| formula | symmetry | case | experiment | functional | result |
|---|---|---|---|---|---|
| WTiSiGe | Pmm2 | - | - | LDA | calculated E_gap 0.0 eV |
| PdNiGe2 | P21/m | - | - | PET-OMAD-S (machine-learned potential) | volume 15 Å3/atom |
| alpha-Cs3Sb2Cl9 | P321 | -1.5% biaxial strain in the (11-20) plane | unstrained Cs3Sb2Cl9 (P321): a = 7.633, c = 9.345 Å (diffraction) | PBE | lattice parameter a 7.759 angstrom; cell length c 9.346 angstrom; ρ 3.229 g/cc; average nearest-neighbour interatomic distance 2.857 angstrom; smallest first-neighbour distance of cesium 3.754 angstrom; distance from cesium to the furthest atom in its first coordination sphere 4.112 angstrom |
| NiRu2Al3 | P-3m1 | - | - | PBEsol | density of states within about 0.2 eV of the Fermi energy 0.242 states/eV per atom |
| Cu2GeSe3 | Cc | - | volume 21.48 Å³/atom (293 K, diffraction) | PBE | volume 23 Å3/atom |
| Fe7Co5Ni2 | P2/m | - | - | PBEsol | smallest first-neighbour distance of cobalt 2.385 angstrom; distance from cobalt to the furthest atom in its first coordination sphere 2.862 angstrom |
| Lu3Mn3Ga2Si | P-6 | non-spin-polarized | - | PBE | density of states within about 0.4 eV of the Fermi energy 1.188 states/eV per atom |
| Fe4ZnB4Si | Cmmm | spins ferromagnetic | - | PBEsol | lattice parameter a 2.918 angstrom; cell parameter along the b axis 10.61 angstrom; cell length c 5.599 angstrom; ρ 6.900 g/cc; average nearest-neighbour interatomic distance 1.969 angstrom |